CO2 [P42/mnm] by PBEsol+D3 (remark: without LO-TO splitting) -> highest optical phonon frequency at Γ 2366 cm-1 [observed: CO2 (alpha-CO2 (cubic), Pa-3): highest zone-centre phonon 2344 cm⁻¹ (film, 65 K, infrared transmission spectroscopy)]
ClLuO4Sb2 [P4/mmm, #123] by DFT-PBEsol -> computed band-gap energy 0.74 eV
AgBaBr6 [C2/m, #12] by PET-MAD-S 1.6 (machine-learned potential) -> formation enthalpy -1.10 eV per atom
Hf2TaWCr8 [P-4m2] by DFT-PBEsol -> bulk modulus B 242 GPa
Cs2Te3 [Cmc21], +1% uniaxial strain along [100] by SCAN -> harmonic average of the effective mass of holes over crystal directions 1.278 m₀
Y4BSeS2 [Imma], Imma order with 62% unlike pairs by DFT-HSE06 (remark: doubtful: it includes the strain energy of another functional's geometry) -> formation enthalpy -1.70 eV per atom
Co2Cu2Ru3 [C2/m, #12], at the lattice parameters of Ru3Rh2Co2 by DFT-PBEsol -> electronic density of states near the Fermi level (within about 0.2 eV) 1.184 states/eV per atom, spin polarisation near the Fermi level -18.82 %, maximum atom-resolved spin moment 1.381 μB
B4TaW2 [Immm, #71], applied [100]–[010] shear of +1.12% by DFT (LDA) -> computed band-gap energy 0.00 eV
InNScY2 [P4/mmm, #123] by revTPSS -> electronic density of states near the Fermi level (within about 0.2 eV) 0.453 states/eV per atom
C18H10Cl2Sb2O4 [P21/c] by rVV10 -> average volume per atom 11.8 Å3/atom
O3PbRh [P63/mmc, #194] by MS-B86bl -> R(589 nm) 23.66 %, refractive index at a wavelength of 589 nm 2.669, absorption index k at 589 nm 0.724, refractive index at a wavelength of 193 nm 1.547, absorption index k at 193 nm 2.249
F2O2Pd [P-1, #2] by rev-vdW-DF2 -> electron effective mass m* 2.12 m₀
Co6Nb4Ta3 [R-3m, #166] by MACE-MPA-0 (machine-learned potential) -> formation enthalpy -0.24 eV per atom
Fe3Sn [P63/mmc] by WC -> average volume per atom 13.3 Å3/atom [observed: volume 13.98 Å³/atom (diffraction)]
CsMnBr3 [P63/mmc], +1% biaxial strain in the (0001) plane by DFT-PBEsol (remark: not the ground state) -> magnetization M 1.00 μB per atom
Se4SnTa2 [C2/m, #12] by RPA@r2SCAN (remark: doubtful: it includes the strain energy of another functional's geometry) -> formation enthalpy -0.73 eV per atom
AlLu2O6Sc [C2/m, #12], +3% uniaxial deformation along [010], cell otherwise fixed by DFT-PBEsol -> lowest optical phonon frequency at Γ (imaginary shown as negative) -52.66 cm-1, ⟨ε∞⟩ 4.523, long-wavelength refractive index n∞ averaged over polarisation directions 2.127
GeIn2S4 [I-4m2, #119], under an applied pressure of 8 GPa by DFT-PBEsol -> electronic density of states near the Fermi level (within about 0.2 eV) 0.180 states/eV per atom
GeSnC [F222] by DFT-PBEsol -> average volume per atom 18.3 Å3/atom
S7SeSn2Ta2 [P3m1, #156] by HSE12s -> computed band-gap energy 0.00 eV
Al3As3BSb [Amm2, #38], uniaxial strain ∥ [001]: -2% by r2SCANh -> computed band-gap energy 1.49 eV
BaCr2O5 [Pmmn, #59], uniaxial strain ∥ [001]: +1.5% by HISS (remark: doubtful: the result may have an error that comes from the set-up or the analysis) -> maximum atom-resolved spin moment 1.657 μB
Cd2In3MnZn [C2/m, #12] by r2SCAN+rVV10 -> average volume per atom 21.8 Å3/atom
HfMn2Ni9 [P4/mmm, #123] by DFT-PBEsol (remark: without LO-TO splitting) -> highest optical phonon frequency at Γ 287 cm-1
Ba2CuGa4Ir [Amm2, #38] by PET-MAD-S 1.6 (machine-learned potential) (remark: without LO-TO splitting) -> highest optical phonon frequency at Γ 208 cm-1
Cd2Mg2S3Se [C2, #5] by PET-OMat-S (machine-learned potential) -> formation enthalpy -1.00 eV per atom
Bi2Li2Th [P-3m1, #164] by DFT-PBEsol (remark: without LO-TO splitting) -> highest optical phonon frequency at Γ 294 cm-1
BeCdSeTe [R3m, #160] by DFT-r2SCAN -> average volume per atom 25.7 Å3/atom
wurtzite-stannite Ag2HgSe4Sn, uniaxial strain ∥ [001]: +1% by DFT-r2SCAN -> average volume per atom 28.3 Å3/atom [observed: unstrained Ag2HgSe4Sn (Pmn21): volume 27.13 Å³/atom (diffraction)]
Nb4CrOsB4 [P4/m] by DFT (LDA) -> average volume per atom 11.2 Å3/atom
GeInSb [R3m, #160] by DFT (LDA) -> average volume per atom 25.5 Å3/atom
tetragonal perovskite F3KMn [I4/mcm, #140] by TASK (remark: not the ground state) -> maximum atom-resolved spin moment 4.623 μB [observed: F3KMn (Pnma): ordered moment 4.8 μB (for Mn, 10 K, neutron powder diffraction)]